{"formula": "rutile germanium dioxide", "observed": "bulk modulus 259 GPa (tetragonal)", "xc": "r2SCAN+rVV10", "B0 [GPa]": 259}
{"formula": "Sc₆Cu₂O (scandium copper oxide)", "sg": "P2₁/c, No. 14", "case": "(101) slab", "xc": "r2SCAN", "surface energy γ [J m⁻²]": 1.64}
{"formula": "Ni₂MnTe₃ (nickel manganese telluride)", "sg": "Pmmn, No. 59", "xc": "r2SCAN+rVV10", "mass per unit volume [g/cm3]": 6.82, "E_hull (compound itself excluded from the hull) [meV atom⁻¹]": 94, "cohesive energy (E_coh) [eV per atom]": 3.70, "density of states at the Fermi energy [per eV per atom]": 0.62}
{"formula": "BiGa2S4", "sg": "P4/nnc", "xc": "DD-r2SCANH with spin-orbit coupling", "DD-r²SCANH Eg(min. direct) − Eg(fundamental) [eV]": 0.24}
{"formula": "iron thiogallate", "sg": "P-3m1, No. 164", "observed": "volume 19.91 Å³/atom (diffraction)", "xc": "r2SCAN+rVV10", "atomic volume [Å3/atom]": 19.9}
{"formula": "Ta₅VC₆ (tantalum vanadium carbide)", "sg": "C2/m, No. 12", "case": "compare: elements", "xc": "PBEsol", "PBEsol equilibrium volume [Å3/atom]": 10.64, "formation energy calculated with the PBEsol functional [eV per atom]": -0.631, "highest PBEsol on-site magnetic moment [μ_B]": 0.00}
{"formula": "Y₂₀FeSi₁₁ (yttrium iron silicide)", "sg": "Amm2, No. 38", "xc": "r2SCAN", "magnetic moment [Bohr magnetons per atom]": 0.00}
{"formula": "Gd₁₂Nb₃SbO₂₈", "sg": "C2/m, No. 12", "xc": "r2SCAN", "mass per unit volume [g/cm3]": 7.55, "E_hull (compound itself excluded from the hull) [meV atom⁻¹]": 3, "cohesive energy (E_coh) [eV per atom]": 6.84}
{"formula": "Cu₃Ga₃Te₄Se₂", "sg": "C2, No. 5", "xc": "r2SCAN", "B0 [GPa]": 59}
{"formula": "ZrPd₆Bi intermetallic", "sg": "P4/mmm, No. 123", "xc": "r2SCAN+rVV10", "B0 [GPa]": 167}
{"formula": "Y₃Ge₂ (yttrium germanide)", "sg": "P4/mbm, No. 127", "case": "(310) slab", "xc": "the study of adsorption in BEEF-vdW (on RPBE's structures)", "BEEF-vdW ensemble uncertainty in the O adsorption energy [eV]": 0.51}
{"formula": "ZnAlAsSe", "sg": "R3m", "case": "temperature: 300, carriers: electrons, doping: 19", "xc": "r2SCAN", "ratio of the maximum n-type power factor along the best axis to the worst-axis power factor at the same carrier concentration (AMSET, 300 K)": 1.1, "peak n-type ZT at 300 K with an assumed lattice thermal conductivity": 0.18, "electron DP constant [eV]": 5.2, "ε∞ used in AMSET": 7.3, "ε_static as supplied to AMSET": 10.0, "effective POP energy [meV]": 35}
{"formula": "Li2Tl2SnTe4", "sg": "P42/mcm", "xc": "r2SCAN+rVV10", "atomic volume [Å3/atom]": 33.0}
{"formula": "Mg₂Ni₃O₈ (magnesium nickel oxide)", "sg": "C2/m, No. 12", "xc": "r2SCAN+U", "modulus of rigidity (G) [GPa]": 63, "E [GPa]": 168}
{"formula": "Bi8In4CrNb3O28", "sg": "P1", "xc": "r2SCAN", "atomic volume [Å3/atom]": 14.3}
{"formula": "Ag2ZnSnTe4", "sg": "I-4", "xc": "HSE06", "calculated VBM–CBM gap [eV]": 0.86}
{"formula": "PuRh₃ intermetallic", "sg": "Pm-3m, No. 221", "xc": "r2SCAN", "maximum local moment m_max [μ_B]": 4.03, "μ_0M_s [T]": 0.00, "abs((N_↑ − N_↓)/(N_↑ + N_↓)) at EF [%]": 0.00, "energy gain of the FM state over the most stable alternative spin configuration [meV per magnetic atom]": -10}
{"formula": "MgBeSn₂As₄ (magnesium beryllium tin arsenide)", "sg": "I-4, No. 82", "xc": "r2SCAN+rVV10", "ε_static (point-charge screening)": 13.1}
{"formula": "BaY7Mo8F48", "sg": "R-3", "xc": "r2SCAN+U", "ΔHf [eV per atom]": -3.54}
{"formula": "Zr₂Cu₂Si₃ (zirconium copper silicide)", "sg": "P4/nmm, No. 129", "case": "(113) slab", "xc": "r2SCAN", "electron work function [eV]": 4.41}
{"formula": "(111) Cu₂ZnSiTe₂S₂ surface", "sg": "Fmm2, No. 42", "xc": "r2SCAN", "surface energy γ [J m⁻²]": 0.32}
{"formula": "HfTa₂GeC₂", "sg": "P6₃/mmc, No. 194", "xc": "r2SCAN", "ΔHf [eV per atom]": -0.72}
{"formula": "Sc₃Au₂Hg₃ intermetallic", "sg": "P-62m, No. 189", "case": "(10-10) slab", "xc": "r2SCAN", "electron work function [eV]": 4.15}
{"formula": "Pd₅AuIn₃ intermetallic", "sg": "P6₃/mcm, No. 193", "xc": "r2SCAN", "mass per unit volume [g/cm3]": 11.64, "E_hull (compound itself excluded from the hull) [meV atom⁻¹]": 32, "cohesive energy (E_coh) [eV per atom]": 3.95, "density of states at the Fermi energy [per eV per atom]": 0.34}
{"formula": "BaCa₂V₂O₈ (barium calcium vanadium oxide)", "sg": "P-3, No. 147", "case": "(10-11) slab", "xc": "r2SCAN+U", "surface energy γ [J m⁻²]": 0.30}
{"formula": "ScZr₄N₄ (scandium zirconium nitride)", "sg": "I4/m, No. 87", "xc": "r2SCAN", "crystal elongation from the Wulff construction": 1, "degree of flatness of the equilibrium particle shape": 1.03, "proportion of the equilibrium particle surface occupied by the dominant facet type [%]": 59.6, "weighted surface energy of the Wulff shape [J m⁻²]": 1.61, "energy of formation of a 5 nm nanocrystal [eV per atom]": -1.589, "sphericity of the equilibrium crystal shape": 0.82}
{"formula": "ThMgAu₂ intermetallic", "sg": "Fm-3m, No. 225", "case": "(110) slab", "xc": "the study of adsorption in HSE06+D4 (starting from r2SCAN's structures)", "H adsorption energy (HSE06+D4) [eV]": -0.43, "CO adsorption energy (HSE06+D4) [eV]": -1.66, "difference in adsorption energies (H minus CO) at the HSE06-D4 level [eV]": 1.23}
{"formula": "stibnite Sb2S3", "sg": "Pnma", "observed": "band gap 1.62 eV", "xc": "HSE06", "calculated VBM–CBM gap [eV]": 1.82}
{"formula": "Nd₂AlGe₆ (neodymium aluminum germanide)", "sg": "C2/m, No. 12", "xc": "r2SCAN", "atomic volume [Å3/atom]": 21.2}
{"formula": "LaTiSbO₆", "sg": "P312, No. 149", "xc": "r2SCAN", "energy of the self-trapped electron level below the conduction band edge [eV]": 1.24, "self-trapping energy EST for electrons [eV]": 0.33, "depth of the self-trapped electron level on Ti [eV]": 1.24}
{"formula": "Hg₇CdZn₂₄Se₃₂ (mercury cadmium zinc selenide)", "sg": "Cm, No. 8", "xc": "HSEsol", "calculated band gap including spin-orbit coupling [eV]": 1.55, "mass per unit volume [g/cm3]": 6.15, "E_hull (compound itself excluded from the hull) [meV atom⁻¹]": 8}
{"formula": "InAlBi2", "sg": "I-42d", "xc": "r2SCAN+rVV10", "crystal elongation from the Wulff construction": 1, "degree of flatness of the equilibrium particle shape": 1.006, "weighted surface energy of the Wulff shape [J m⁻²]": 0.52, "energy of formation of a 5 nm nanocrystal [eV per atom]": 0.135, "sphericity of the equilibrium crystal shape": 0.95}